DFT results

ZrSi5N8 (space group Pm) | DFT-LDA | computed smallest direct gap: 2.611 eV
Cu2ZnGeTe4 (space group I-42m), +3% uniaxial strain along [001] | PW91 | mean atomic volume: 28.1 A^3/atom
Ni2SSe (space group R-3m) | DFT (PBEsol) | elastic Debye temperature θ_D: 353.7 K
CdHgSSe (space group P3m1) | DFT (PBEsol) | mean atomic volume: 26.9 A^3/atom
HfZrTi2O8 (space group Cm), sheared by +3.38% between the [010] and [100] axes | r2SCAN meta-GGA (remark: doubtful) | hole effective mass (harmonic mean over directions): 5.878 m_e
HgZn3Te4 (space group Amm2) | DFT-LDA | mean atomic volume: 28.9 A^3/atom
Sn4S3Se2Te3 (space group Pm), uniaxially strained by -2.4% along [010] | PBE+D3(BJ) | computed band-gap energy: 0.00 eV
AlInSb2 (space group Ima2) | SCAN (remark: doubtful: it includes the strain energy of another functional's geometry) | ΔE vs. P-4m2 order: 3.097 meV per atom
Mn6ZnGeC2 (space group P4/mmm), +1% uniaxial strain along [001] | AM05 | net magnetic moment μ: 0.77 μB/atom
WReSe4, two-dimensional structure | optB88-vdW (remark: without LO-TO splitting) | top zone-centre optical mode: 273 cm⁻¹
WZrS4, sheet, +0.5% uniaxial strain in its plane, at right angles to a shortest lattice vector | DFT (PBEsol) | density of states N(E) averaged over approximately E_F ± 0.2 eV: 0.575 states/eV per atom
Si2GeN4 (space group P1), +1% [010] uniaxial strain, lateral dimensions fixed | DFT-LDA | computed smallest direct gap: 3.791 eV
BiVBr6, sheet, +2% uniaxial strain along a shortest lattice vector | HSE06 hybrid DFT | ionization energy: 7.46 eV
GdMnInO4 (space group I4mm) | DFT (PBEsol) | crystal density: 7.476 g/cc | mean nearest-neighbour (NN) spacing: 2.073 angstrom | lattice constant a: 3.827 angstrom | unit-cell parameter c: 11.86 angstrom | average distance from the Mn site to its 4 nearest neighbors: 1.919 angstrom
8H-ZnS, (10-10)-plane biaxial strain: -1.5% | RPBE+D3 | effective mass of electrons: 0.19 m_e [lab value: unstrained ZnS (phase not stated): electron mass 0.28 m_e (300 K)]
Te3SeO12 (space group P4/m), at 10 GPa | MACE-MPA-0 (machine-learned potential) | mean atomic volume: 12.1 A^3/atom
NaSb3O9 (space group P6/mmm), (0001)-plane biaxial strain: -1% | DFT (PBE) | lattice constant a: 7.430 angstrom | unit-cell parameter c: 3.973 angstrom | crystal density: 4.652 g/cc | mean nearest-neighbour (NN) spacing: 2.021 angstrom | shortest Na–neighbor distance in the first coordination shell: 2.552 angstrom | maximum first-shell Na–neighbour separation r_max: 2.552 angstrom
C14 Laves phase TiFe2, (0001)-plane biaxial strain: -0.8% | r2SCAN meta-GGA (remark: doubtful) | net magnetic moment μ: 1.00 μB/atom
AlAs | GW (G0W0 from LDA) | computed smallest direct gap: 2.302 eV [lab value: smallest direct gap 3.0 eV (approximate)]
In2Os2O7 (space group Fd-3m) | SCAN (remark: doubtful: it includes the strain energy of another functional's geometry) | formation energy from the elements: -1.33 eV/atom
Ga2AlAs3 (space group Cm) | DFT (PBEsol) | effective mass of electrons: 0.06 m_e
TiSi3C4 (space group P3m1) | DFT (PBE) | mean atomic volume: 11.2 A^3/atom
SnSi4C5 (space group R3m) | GFN1-xTB (tight binding) | mean atomic volume: 11.6 A^3/atom
Ga8TeSe7 (space group P3m1), (0001)-plane biaxial strain: -2.4% | r2SCAN+rVV10 | hole effective mass (harmonic mean over directions): 0.271 m_e
Ga2ScN3 (space group P6_3mc) | PET-OMat-S (machine-learned potential) | second-order elastic constant C44: 51.36 GPa | polycrystalline Poisson's ratio ν (Hill average): 0.297 | polycrystalline longitudinal elastic wave velocity v_l: 7.019 km s⁻¹ | polycrystalline shear wave velocity: 3.773 km s⁻¹ | elastic Debye temperature θ_D: 537.0 K
Ba3HfTi2O9 (space group P4mm) | SevenNet-l3i5+D3(BJ) (machine-learned potential) (remark: doubtful) | mean atomic volume: 13.5 A^3/atom
cubic Laves phase NaPt2, at 2.5 GPa | PET-OMat-S (machine-learned potential) | mean atomic volume: 17.8 A^3/atom [lab value: NaPt2 (Fd-3m) at ambient pressure: volume 17.45 Å³/atom (diffraction)]
Li6MgI8 (space group Fm-3m) | MS2 | computed band-gap energy: 4.07 eV
WSiC2 (space group R3m) | DFT (PBEsol) | lattice constant a: 3.089 angstrom | unit-cell parameter c: 16.75 angstrom | crystal density: 8.489 g/cc | mean nearest-neighbour (NN) spacing: 1.927 angstrom | shortest W–neighbor distance in the first coordination shell: 2.023 angstrom | maximum first-shell W–neighbour separation r_max: 2.127 angstrom
Mo2Re2S7Se (space group P3m1) | DFT (PBE) (remark: doubtful: it includes the strain energy of another functional's geometry) | formation energy from the elements: -0.56 eV/atom
CeOS (space group F-43m) | CHGNet 0.3.0 (machine-learned potential) (remark: doubtful: the cell is unstable against strain in DFT) | second-order elastic constant C11: 152.6 GPa | second-order elastic constant C12: 71.98 GPa | second-order elastic constant C44: -323.6 GPa
RuFe (space group R-3m) | LAK (remark: not the ground state) | density of states N(E) averaged over approximately E_F ± 0.2 eV: 1.079 states/eV per atom | average Fermi velocity: 3.262 10⁵ m/s | spin polarisation near the Fermi level: -0.06 % | largest on-site spin moment: 3.130 μ_B